DFT results

orthorhombic Ba₂SrTi₃O₉ in Amm2 by rigid-ion Morse (force field) (remark: doubtful; without LO-TO splitting) -> highest Γ-point phonon frequency 695 cm^-1
rhombohedral Sr₂NCl in R3̄m, biaxially strained by -2% in the (0001) plane by DFT-PBEsol (remark: without LO-TO splitting) -> highest Γ-point phonon frequency 409 cm^-1
rhombohedral MgGa₂As₂ in R3̄m by WC (remark: without LO-TO splitting) -> highest Γ-point phonon frequency 274 cm^-1
trigonal RhCo₂ in P3̄m1 by PET-OMat-S (machine-learned potential) (remark: without LO-TO splitting) -> highest Γ-point phonon frequency 269 cm^-1
antifluorite Na₂S, biaxially strained by -0.8% in the (001) plane by DFT (LDA) (remark: without LO-TO splitting) -> highest Γ-point phonon frequency 226 cm^-1
tetragonal Fe₅Co₄Mn in P4/mmm by MACE-MPA-0 (machine-learned potential) (remark: without LO-TO splitting) -> highest Γ-point phonon frequency 253 cm^-1
wurtzite GaAs, biaxially strained by -1.2% in the (0001) plane by PBE+D3(BJ) (remark: without LO-TO splitting) -> highest Γ-point phonon frequency 276 cm^-1; vs observed: GaAs (P63mc): highest zone-centre phonon 267 cm⁻¹ (nanostructure, Raman scattering at room temperature)
orthorhombic Cs₂Pt₃S₂Se₂ in Fmm2, -1.5% uniaxial strain parallel to [100] by DFT-PBEsol (remark: without LO-TO splitting) -> highest Γ-point phonon frequency 348 cm^-1
hexagonal-diamond Ge in P6₃/mmc by optB86b-vdW (remark: doubtful: the k-mesh, or the interpolation on it, may be too coarse; without LO-TO splitting) -> highest Γ-point phonon frequency 278 cm^-1; vs observed: highest zone-centre phonon 299 cm⁻¹ (4-layer polytype, powder, Raman)
tetragonal Au₂PbGeSe₄ in I4̄ by PET-OMat-S (machine-learned potential) (remark: without LO-TO splitting) -> highest Γ-point phonon frequency 223 cm^-1
L10 AuCu by CHGNet 0.3.0 (machine-learned potential) (remark: without LO-TO splitting) -> highest Γ-point phonon frequency 138 cm^-1
cubic Mg₄SnSiO₈ in F4̄3m by optB88-vdW (remark: without LO-TO splitting) -> highest Γ-point phonon frequency 755 cm^-1
L12 PaIr₃, biaxially strained by +1.2% in the (001) plane by DFT (r2SCAN) (remark: without LO-TO splitting) -> highest Γ-point phonon frequency 163 cm^-1
trigonal CdHgZn₂S₄ in P3m1, (101̄0) biaxial strain, ε∥ = +2%, ε⊥ = 0 by Stillinger-Weber (force field) (remark: without LO-TO splitting) -> highest Γ-point phonon frequency 426 cm^-1
fluorite-type NiSi₂, (001) biaxial strain, ε∥ = +3%, ε⊥ = 0 by GFN1-xTB (tight binding) (remark: without LO-TO splitting) -> highest Γ-point phonon frequency 160 cm^-1
cubic Na₃Hg in Fm3̄m by DFT-PBEsol (remark: without LO-TO splitting) -> highest Γ-point phonon frequency 144 cm^-1